UAsSe (P4/nmm, No. 129) by WC => magnetic moment 0.75 μB/atom; vs measured: saturation moment per atom = 0.43 μB (4.2 K, spontaneous moment from easy-axis magnetisation)
GaZnFe4 (C2/m, No. 12), FM configuration by r2SCAN meta-GGA => magnetic moment 1.57 μB/atom
Al5Fe (P-62m, No. 189) by r2SCAN meta-GGA => magnetic moment 0.13 μB/atom
Ni4MnPtFe2 (P4/mmm, No. 123) by HISS => magnetic moment 1.68 μB/atom
GaFeRbF6 (P312, No. 149) by rSCAN => magnetic moment 0.44 μB/atom
Fe2YCaO5 (P4/mmm, No. 123), with the lattice vectors of BaYFe2O5 by OFR2 => magnetic moment 0.92 μB/atom
MnIr5 (Cmmm) by DFT (PBEsol) => magnetic moment 0.30 μB/atom
Mn2CaO3 (Cmmm, No. 65), with the lattice vectors of CaCu2O3 by HSE06 hybrid DFT => magnetic moment 1.29 μB/atom
GaAl2Fe9 (P-3m1, No. 164) by HSE06 hybrid DFT => magnetic moment 2.10 μB/atom
RuTiSrBaO6 (F-43m, No. 216), +4.5% [111] uniaxial strain, lateral dimensions fixed by r2SCAN meta-GGA => magnetic moment 0.20 μB/atom
Co2YAs2 (I4/mmm, No. 139) by WC => magnetic moment 0.28 μB/atom
CrCo3 (I4/mmm) by MVS (remark: doubtful) => magnetic moment 0.41 μB/atom